DFT results

ScSeH (P6̄m2, #187), on the lattice of ScSH / hybrid DFT (HSE06) / calculated minimum direct band gap: 1.310 eV
dipotassium diselenide (P6₃/mmc, #194), on the lattice of KTe / Hartree-Fock / calculated minimum direct band gap: 7.207 eV
InAl₃As₂Sb₂ (R3m, #160) / hybrid DFT (HSE06) / calculated minimum direct band gap: 1.090 eV
AlGa3TiO8 (Cm), at 5 GPa / r2SCAN+D3(BJ) / calculated minimum direct band gap: 3.134 eV
Pb4CdTe5 (I4/mmm) / r2SCAN+rVV10 / calculated minimum direct band gap: 1.121 eV
Ga4AlP3As2 (Imm2) / hybrid DFT (HSE06) / calculated minimum direct band gap: 1.963 eV / hole effective mass (harmonic mean over directions): 0.305 m₀
YLuPAsO8 (I-4m2) / hybrid DFT (HSE06) / calculated minimum direct band gap: 6.420 eV
Cu₃TaSSe₃ (R3m, #160) / DD-PBE0 / calculated minimum direct band gap: 3.175 eV
Na2MgTiSe4 (I-4), at 1 GPa / hybrid DFT (HSE06) / calculated minimum direct band gap: 3.150 eV
Be₅CdTe₆ (P31m, #157) / hybrid DFT (HSE06) / calculated minimum direct band gap: 3.132 eV
NaMgAt3 (P63/mmc), at 3 GPa / GAM / calculated minimum direct band gap: 1.202 eV
potassium tantalate (Pm3̄m, #221) / HISS+SOC / calculated minimum direct band gap: 4.775 eV [observed: smallest direct gap 4.35 eV (single crystal, spectroscopic ellipsometry)]
MgZn₂SeTe₂ (P3m1, #156), on the lattice of CdZn2SeTe2 / HSE03 / calculated minimum direct band gap: 1.470 eV
Al8P4As3Sb (P3m1) / AM05 / calculated minimum direct band gap: 0.461 eV
Cu₂CaSiSe₄ (I4̄2m, #121) / LC-ωPBE / calculated minimum direct band gap: 7.283 eV / arithmetic mean of the Voigt and Reuss shear moduli: 14.19 GPa / Hill Young's modulus EH: 39.32 GPa / elastic stiffness constant C11: 98.44 GPa / elastic stiffness constant C12: 63.65 GPa / elastic stiffness constant C13: 54.15 GPa
potassium thioantimonite (R3m, #160) / DFT (r2SCAN) / calculated minimum direct band gap: 3.128 eV
CsKWO₂F₄ (Cm, #8), -1.5% biaxial strain in the (001) plane / RS-DDH / calculated minimum direct band gap: 6.669 eV
La₂HfZrO₇ (Cm, #8) / DFT-PBEsol / calculated minimum direct band gap: 4.223 eV
cesium niobate (R3m, #160), on the lattice of TlNbO3 / WC / calculated minimum direct band gap: 2.826 eV
MgSiSb2 (Pna21) / r2SCANh / calculated minimum direct band gap: 1.709 eV
Be₄Se₃O (Amm2, #38) / DD-r2SCANH / calculated minimum direct band gap: 2.516 eV
Ag₂MgGeTe₄ (I4̄2m, #121), on the lattice of K2MgGeTe4 / HISS / calculated minimum direct band gap: 1.053 eV
AgK2Rb2F5 (C2/m) / hybrid DFT (HSE06) / calculated minimum direct band gap: 4.878 eV
InAl₂Sb₃ (I4̄m2, #119) / hybrid DFT (HSE06) / calculated minimum direct band gap: 1.486 eV